First-principles data

Compound, Symmetry, Method, Volume [Å³/atom], measured
tetragonal Mn₈Ir, I4/mmm, r2SCAN, 14, -
monoclinic Hg₂Zn₂Te₃Se, C2, r2SCAN+rVV10, 30, -
Sr6Y2Al4O15, C2, r2SCAN+rVV10, 14, -
Sc5GeTe4, R-3m, r2SCAN+rVV10, 24, -
tetragonal AgIn₃Sb₂Te₂, P-4m2, r2SCAN, 35, -
Chevrel-phase YMo6S8, R-3, r2SCAN, 18, -
Ti2TaTl, Fm-3m, r2SCAN, 18, -
tetragonal LaAu₃Ga₄, P4/mmm, r2SCAN+rVV10, 20, -
trigonal Bi₄MgTe₇, P-3m1, HSE06+D3, 31, -
orthorhombic Y₂ZrO₅, Pnma, r2SCAN, 14, -
tetragonal MgAl₂SiN₄, I-42m, HSE06, 10, -
orthorhombic MgRuSn₂, Cmcm, r2SCAN, 20, -
beta-zinc phosphate, -, r2SCAN+rVV10, 11, Zn3(PO4)2 (C2/c): volume 12.80 Å³/atom (diffraction)
orthorhombic LiCaN, Pnma, r2SCAN, 14, -
YTa3N6, P21/m, r2SCAN, 11, -
tetragonal Mg₃Hg₂Se₅, I-4m2, r2SCAN, 27, -